{"compound": "Hf5TaN6", "space_group": "Amm2", "method": "DFT-PBE", "volume [Å³ per atom]": 11.5}
{"compound": "ordered Ga0.75Al0.25P", "space_group": "P3m1", "system": "under uniaxial strain of -2% in the [0001] direction", "method": "GFN1-xTB (tight binding)", "volume [Å³ per atom]": 22.0}
{"compound": "In2AlP3", "space_group": "P-3m1", "system": "P-3m1 ordering, 17% unlike pairs", "method": "DFT-PBE", "volume [Å³ per atom]": 19.6}
{"compound": "MgCd2CoO4", "space_group": "R3m", "method": "DFT-PBEsol", "remark": "not the ground state", "volume [Å³ per atom]": 13.7}
{"compound": "CsCl-type TlBr", "method": "DFT (LDA)", "volume [Å³ per atom]": 28.0, "experiment": "volume = 31.52 Å³/atom (diffraction)"}
{"compound": "KMgSb", "space_group": "P4/nmm", "method": "DFT-PBE", "volume [Å³ per atom]": 32.6, "experiment": "volume = 31.65 Å³/atom (diffraction)"}
{"compound": "AuGaS2", "space_group": "P-6m2", "method": "DFT (LDA)", "volume [Å³ per atom]": 21.0}
{"compound": "Hg3SeTe2", "space_group": "P3m1", "method": "DFT-PBEsol", "volume [Å³ per atom]": 32.7}